Computed values

Within DFT (PBE), orthorhombic AlBa3As3 (Cmce) is found to have a calculated Eg^dir of 0.714 eV.
rhombohedral AlZnScO4 (R3m) (-3.6% biaxial (0001) strain at constant perpendicular cell length) was studied in HSE06 hybrid DFT, where its calculated Eg^dir equals 5.377 eV.
trigonal ZnMg2O3 (P-3m1) (uniaxial strain ε = -1.2% along [0001]) was studied in PBE0, where its calculated Eg^dir equals 5.609 eV.
Within DFT-LDA, La2NiZnO6 (R-3) (+1.5% uniaxial strain along [0001]) is found to have a calculated Eg^dir of 0.959 eV.
Within SCAN, InAl5N2As4 (Pmm2) (remark: doubtful: the gap is so narrow that the bands may be crossed or inverted) is found to have a calculated Eg^dir of 0.193 eV.
Within GW (G0W0@PBE), RbAlO2 (Fd-3m) (+2.4% biaxial strain in the (001) plane) is found to have a calculated Eg^dir of 5.554 eV.
As measured, Mo2Se3Te (alloy, P63/mmc) has an optical gap of 1.42 eV (1 layer, photoluminescence peak). Mo2Se3Te (P3m1) (-0.8% biaxial strain in the (0001) plane) was studied in HSE06@PBE, where its calculated Eg^dir equals 1.717 eV.
Measurements on CrLa2O6 (C2/c) find a band gap of 2.39 eV (powder, diffuse reflectance absorption edge). tetragonal CrLa2O6 (I-42m) was studied in DFT (PBEsol), where its calculated Eg^dir equals 2.482 eV.
monoclinic SnSi2O6 (C2) (-1.2% equibiaxial strain in (100)) was studied in DFT-LDA, where its calculated Eg^dir equals 3.450 eV.
Experiment gives AlIn3P4 (alloy, P63mc) a band gap of 2.05 eV (nanostructure, 300 K, cathodoluminescence). Within PBE0@PBE, cubic AlIn3P4 (P-43m) (-1.2% equibiaxial strain in (001)) is found to have a calculated Eg^dir of 2.583 eV.
orthorhombic iodine(III) fluoride (Cmc2_1) (shear strain of +3% between the [001] and [010] directions) was studied in HSE06@PBE, where its calculated Eg^dir equals 3.297 eV.
Within GW (G0W0@PBE), trigonal SiGe (P3m1) is found to have a calculated Eg^dir of 1.339 eV.
orthorhombic SiSe2 (Ibam) was studied in HSE06 hybrid DFT, where its calculated Eg^dir equals 2.696 eV.
Experimentally, unstrained Li2CO3 (C2/c) has an optical gap of 7.5 eV (roughly, between 7.1 and 7.6 eV by the onset's assumed shape, at 295 K, by reflection electron energy loss spectroscopy). Within DFT (PBEsol), zabuyelite (Li2CO3) (C2/c) (+2.4% biaxial strain in the (001) plane, other dimensions held) is found to have a calculated Eg^dir of 5.060 eV.
HfZrO4 (P21/m) (+2% biaxial strain in the (001) plane, other dimensions held) was studied in DFT (PBE), where its calculated Eg^dir equals 4.227 eV.
hexagonal SrNaP (P-62m) (-1% equibiaxial strain in (0001)) was studied in GLLB-SC, where its calculated Eg^dir equals 3.096 eV.